We ran rev-vdW-DF2 on WTaTe4 (space group No. 35) (in the WTiTe4 lattice) and found that its average DOS within approximately ±0.2 eV of the Fermi level is 0.580 states/eV per atom.
We ran PBEsol+D3(BJ) on SbAl3N2P2 (space group No. 156) and found that its average DOS within approximately ±0.2 eV of the Fermi level is 0.190 states/eV per atom.
We ran HSE on La3Au2 (space group No. 127) and found that its average DOS within approximately ±0.2 eV of the Fermi level is 0.880 states/eV per atom and its ΔE (vs. I4/mmm phase) is -27.31 meV atom⁻¹.
When NiCo3Ge3Si (space group No. 146) is calculated with optB88-vdW, the average DOS within approximately ±0.2 eV of the Fermi level is 0.436 states/eV per atom.
When Li2ScRuO6 (space group No. 225) is calculated with r²SCAN, the average DOS within approximately ±0.2 eV of the Fermi level is 0.318 states/eV per atom.
We ran LDA on Y3PbC (space group No. 221) ((110)-plane biaxial strain: +1.6%) and found that its average DOS within approximately ±0.2 eV of the Fermi level is 0.492 states/eV per atom.
When Ge3Se4 (space group C2/m) (+1.6% biaxial strain in the (010) plane, other dimensions held) is calculated with GGA-PBEsol, the average DOS within approximately ±0.2 eV of the Fermi level is 0.351 states/eV per atom, the strain energy is 3.579 meV atom⁻¹ and the direction-averaged in-plane stress σip (positive for tension) is 1.792 GPa.
When WNb2Pt (space group No. 38) (in the WMo2Pt lattice) is calculated with TPSS (remark: doubtful: a control may not isolate what it is meant to, or may not be quite as described), the average DOS within approximately ±0.2 eV of the Fermi level is 0.872 states/eV per atom.
When PbZnTe2 (space group P4/mmm) is calculated with r²SCAN, the average DOS within approximately ±0.2 eV of the Fermi level is 0.265 states/eV per atom and the average band velocity magnitude at EF is 6.034 10⁵ m/s.
When RhCo2Ni (space group No. 25) is calculated with rMS-RPBEl, the average DOS within approximately ±0.2 eV of the Fermi level is 0.737 states/eV per atom, the average band velocity magnitude at EF is 3.509 10⁵ m/s, the electron spin polarization in an energy window around EF is -34.23 % and the maximum atom-resolved spin moment is 1.956 Bohr magnetons.
We ran LDA on AgAl5 (space group P4/mmm) and found that its average DOS within approximately ±0.2 eV of the Fermi level is 0.356 states/eV per atom.
When PbCrF6 (space group Fm-3m) is calculated with r²SCAN (remark: doubtful: the run may have ended in a false, metastable or unconverged electronic or spin state), the average DOS within approximately ±0.2 eV of the Fermi level is 1.010 states/eV per atom and the electron spin polarization in an energy window around EF is 100 %.
We ran r²SCAN on FeRu2Rh (space group No. 119) (remark: not the ground state) and found that its average DOS within approximately ±0.2 eV of the Fermi level is 1.018 states/eV per atom, its average band velocity magnitude at EF is 3.739 10⁵ m/s, its electron spin polarization in an energy window around EF is 12.00 %, its maximum atom-resolved spin moment is 3.042 Bohr magnetons and its orbital moment m_orb of the most strongly magnetic element is 0.056 Bohr magnetons.
When Ba2NiCuAs2 (space group No. 187) (in the Sr2NiCuAs2 lattice) is calculated with r²SCAN, the average DOS within approximately ±0.2 eV of the Fermi level is 0.579 states/eV per atom.
When unstrained Mn2AlB2 (Cmmm) is measured, the ordered moment is 0.71 μB (for Mn, at 1.6 K, by neutron diffraction). When Mn2AlB2 MAB phase ((100)-plane biaxial strain: +2.4%) is calculated with optB88-vdW, the average DOS within approximately ±0.2 eV of the Fermi level is 0.503 states/eV per atom, the electron spin polarization in an energy window around EF is 46.62 % and the maximum atom-resolved spin moment is 0.483 Bohr magnetons.
When Fe5Ga (space group No. 164) is calculated with GGA-PBEsol, the average DOS within approximately ±0.2 eV of the Fermi level is 0.783 states/eV per atom, the electron spin polarization in an energy window around EF is -29.44 % and the maximum atom-resolved spin moment is 2.318 Bohr magnetons.